Computed values

With r2SCANh, we obtain for rock-salt zinc oxide in No. 225 a net spin moment of 0.00 μB/atom. Measurements on ZnO (P63mc) find a saturation moment per atom of 0.0045 μB (298 K, defect-induced magnetism, 480 nm thick film, maximum versus thickness; bulk is diamagnetic, SQUID magnetometry). Calculations on NaMn2CrO6 in P63/mcm with r2SCAN+U yield a crystal density of 3.75 g/cm3. Calculations on Rb2CaSi4 in P21/m with r²SCAN yield a net spin moment of 0.00 μB/atom. With r²SCAN, we obtain for NiB in Cmcm a mismatch between the occupied parts of the Ni d band and the copper d band of 0.57 eV. Calculations on Na2VIO7 in Pmna with r2SCAN+U yield a crystal density of 3.34 g/cm3. Calculations on MgCrSb in P4/nmm with r2SCAN+rVV10 yield a crystal density of 5.26 g/cm3, a signed distance to the hull of all other phases (positive above) of 30 meV per atom, an atomisation energy per atom of 3.06 eV/atom and a density of states at the Fermi level of 0.08 per eV per atom. Calculations on K4CdAs2 in R-3m with PBE yield a theoretical lowest direct bandgap of 0.69 eV. With r²SCAN, we obtain for Zr3O5(SO4) in P-3 a net spin moment of 0.00 μB/atom. Calculations on SrLu2O2F4 in No. 164 with r2SCAN+rVV10 yield a volume per atom of 13.3 Å³/atom. With r2SCAN+rVV10, we obtain for BaGa3Te4 in R-3m a volume per atom of 36.5 Å³/atom. Calculations on K35F39 in No. 10 with r2SCAN+rVV10 yield a lowest optical phonon frequency ω_opt(Γ) of 19 cm-1 and a max. Gamma-point phonon frequency (incl. LO/TO splitting) of 576 cm-1. With HSE06, we obtain for TiMoNi2B2 in No. 31 a theoretical band-gap energy of 0.00 eV. Calculations on Cs2PdO2 in Immm with r2SCAN+rVV10 yield a bulk modulus B0 of 62 GPa. With r²SCAN, we obtain for Zr7Cu2Te2 in Imm2 a bulk modulus B0 of 107 GPa. With HSE06, we obtain for NaAgIn2S4 in P2/m a theoretical lowest direct bandgap of 1.24 eV, a crystal density of 4.96 g/cm3 and a signed distance to the hull of all other phases (positive above) of 44 meV per atom. Calculations on K2TlBi in No. 186 with PBE yield a formation enthalpy of -0.27 eV/atom. Calculations on Ca2ZnN2 in No. 139 with r²SCAN yield a formation enthalpy of -0.87 eV/atom. In the lab, it shows a formation enthalpy of -379 kJ/mol (298 K, calorimetry). Calculations on roquesite (copper indium sulfide) with r2SCAN+rVV10 yield a net spin moment of 0.00 μB/atom. Calculations on UO2Cl2 in I4/mmm with r²SCAN yield a volume per atom of 25.6 Å³/atom. Experiment gives UO2Cl2 (Pnma) a volume of 20.99 Å³/atom (diffraction). Calculations on HfNbTc2 in No. 225 with r²SCAN yield a theoretical band-gap energy of 0.00 eV. With PBE, we obtain for ThCo4P3 in No. 123 a volume per atom of 13.9 Å³/atom. With r²SCAN, we obtain for TlFe(SO4)2 in No. 148 a highest magnetic moment on any atom of 3.99 Bohr magnetons, a Js of 0.00 T and an energy advantage of parallel spin alignment over the best alternative arrangement of -8 meV per magnetic atom. Calculations on Hf5Sn2S12 in C2/m with r2SCAN+rVV10 yield a theoretical band-gap energy of 0.92 eV. With PBEsol, we obtain for Ti3Pt3ZnSb2 in No. 156 (compare: mixture) a V0 (PBEsol) of 18.87 Å³/atom and a PBEsol formation energy of -0.699 eV/atom. Calculations on TaRuP in No. 62 (ISPIN = 1) with r²SCAN yield a crystal density of 12.42 g/cm3, an atomisation energy per atom of 6.72 eV/atom and a density of states at the Fermi level of 0.198 per eV per atom. With r2SCAN+U, we obtain for BeCoSiO4 in No. 82 a highest magnetic moment on any atom of 2.54 Bohr magnetons, a Js of 0.00 T and an energy advantage of parallel spin alignment over the best alternative arrangement of -2.4 meV per magnetic atom. With r2SCANh, we obtain for KMgP in No. 198 a volume per atom of 27.5 Å³/atom. Calculations on Ac3SiBi2 in No. 12 with r²SCAN yield a crystal density of 8.30 g/cm3, a signed distance to the hull of all other phases (positive above) of 64 meV per atom, an atomisation energy per atom of 4.32 eV/atom and a density of states at the Fermi level of 0.17 per eV per atom. With r²SCAN, we obtain for Ta2V3B4P3 in No. 187 a bulk modulus B0 of 241 GPa. With r2SCAN+U+rVV10, we obtain for NbVCl6 in P-31m (remark: the magnetic order is undecided) a highest magnetic moment on any atom of 2.30 Bohr magnetons, a Js of 0.12 T and an energy advantage of parallel spin alignment over the best alternative arrangement of 0.0 meV per magnetic atom. With r²SCAN, we obtain for SrYPd6 in No. 225 a net spin moment of 0.00 μB/atom. Calculations on K3FeO3 in No. 12 with PBE yield a crystal density of 2.85 g/cm3, a signed distance to the hull of all other phases (positive above) of 10 meV per atom and an atomisation energy per atom of 3.80 eV/atom.